Crystal  Symmetry  Case  Method  Remark  Result  lab value
HgCuZr2  P4/mmm  -  PET-OMat-S (machine-learned potential)  -  cell volume per atom 19.5 Å³ per atom  -
ZnHg2BeTe4  Pmm2  -  HSE06  -  m_e* 0.09 m_e  -
Sn3C3Si2  P3m1  -  MACE-MPA-0 (machine-learned potential)  -  E_f 0.65 eV/atom  -
AuSrF5  P-1  -  PET-MAD-S 1.6 (machine-learned potential)  -  E_f -2.50 eV/atom  -
GaScIn2N4  R3m  cell parameters taken from Y2ScGaN4  LDA  -  calculated band gap E_g 0.85 eV  -
Sc3Sn  P63/mmc  -  r2SCAN  -  wavenumber of the lowest-lying optical phonon at the Brillouin zone centre (negative if imaginary) 106.9 cm-1  -
Cu2BaO2  I41/amd  pressure: 3 GPa  TM  -  cell volume per atom 15.6 Å³ per atom  Cu2BaO2 (I41/amd) at ambient pressure: volume 16.48 Å³/atom (diffraction)
AlN (aluminum nitride)  F-43m  uniaxial strain ∥ [111]: +0.75%  GW (G₀W₀@HSE06)  -  calculated direct gap E_g,dir 6.408 eV  AlN (F-43m): smallest direct gap 5.93 eV (film, spectroscopic ellipsometry)
Co6SiGe2  P-62m  -  HSE12  -  magnetic moment per atom 1.25 μB per atom  -
Hf2TiCN2  I4mm  -  r2SCAN  -  (ρλ)_c 14.54 10⁻¹⁶ Ω m²  -
Sc2InGaN4  P4mm  -  PBEsol  -  wavenumber of the lowest-lying optical phonon at the Brillouin zone centre (negative if imaginary) -88.22 cm-1  -
GdSiO  C2/m  uniaxial strain ∥ [11-20]: +1%  HSE06  -  calculated band gap E_g 1.00 eV  -
BeLi2SiSe4  I-4  -  PET-OMAD-S (machine-learned potential)  -  E_f -0.86 eV/atom  -
Mo3VN4  P-6m2  sheared by +2.4% between the [0001] and [1-100] axes  PBEsol  -  λ 0.665; average distance an electron travels between collisions at room temperature 4.835 nm  -
corundum vanadium trioxide  -  -1% biaxial strain parallel to (11-20)  optB88-vdW  -  magnetic moment per atom 0.44 μB per atom  -
ThSrCl6  R-3  sheared by +1.5% between the [11-20] and [0001] axes  PBEsol  -  energy difference ΔE with respect to the unstrained lattice 0.217 meV/atom; τ 0.144 GPa  -
GaZn2MgCa  I-4m2  -  HSE06  -  E_f -0.25 eV/atom  -
Be2RbF5  C2  sheared by +4.5% between the [010] and [100] axes  r2SCAN+D4  without LO-TO splitting  highest optical phonon frequency at Γ 973 cm-1  -
Be2Zn2SeS3  Cm  -  r2SCAN  -  mean high-frequency relative permittivity 5.393; n_avg (long-wavelength limit, mean over directions) 2.322  -
AlAuS2  P42/m  -  HSE06  -  calculated band gap E_g 4.19 eV  -
TiGa3AlO8  Cm  pressure: 10 GPa  r2SCAN+D3(BJ)  -  cell volume per atom 10.1 Å³ per atom  -
AlGaIn2AsSb3  Cm  -  PET-OMAD-S+D3(BJ) (machine-learned potential)  -  Voigt–Reuss–Hill shear modulus 22.69 GPa; E_VRH 59.51 GPa; max. Γ phonon freq. (computed cell) 328.8 cm-1; formation energy referenced to the Cm phases of Ga3AlAsSb3 and In3AlAsSb3 -4.585 meV/atom; ν_VRH 0.311; Vickers hardness (empirical model) 3.427 GPa  -
Li2BeSi  F-43m  -  SCAN  -  m_e* 0.40 m_e  -
ZrMoN  Pmn21  -  PBEsol  -  cell volume per atom 13.5 Å³ per atom  -
CuPdHf  P4/nmm  -  HSE06  without LO-TO splitting  highest optical phonon frequency at Γ 200 cm-1  -
GaTaO4 (gallium tantalate)  Cmmm  uniaxial strain ∥ [100]: +3%  PBEsol  -  wavenumber of the lowest-lying optical phonon at the Brillouin zone centre (negative if imaginary) 117.0 cm-1; direction-averaged lattice contribution to the thermal conductivity at room temperature 14.72 W/(m·K); average κ_L at room temperature (isotopically pure) 14.75 W/(m·K)  -
Co2BaSb2  Fmmm  -  r2SCAN  -  cell volume per atom 23.0 Å³ per atom  -
WTi4  I4/m  -  rev-vdW-DF2  doubtful: it includes the strain energy of another functional's geometry  E_f 0.02 eV/atom  -
ZnAgKS2  P2/c  -  PBEsol  doubtful: it relaxed to a cell whose proportions differ from the given one's by over 8%  B_0 23 GPa  -
Hg2AgBSe4  Pmn21  -  HSE06  -  calculated band gap E_g 0.95 eV  -
Ga2Te5 (digallium pentatelluride)  I4/m  sheared by +2.4% between the [001] and [110] axes  r2SCAN  -  mean nearest-neighbour distance 2.704 Å; shortest Ga–neighbor distance in the first coordination shell 2.646 Å; largest Ga–ligand distance in the first coordination shell 2.655 Å  -
LiKCsSb  R3m  -  PBEsol  doubtful: the gap is so narrow that the bands may be inverted  m_e* 0.12 m_e  -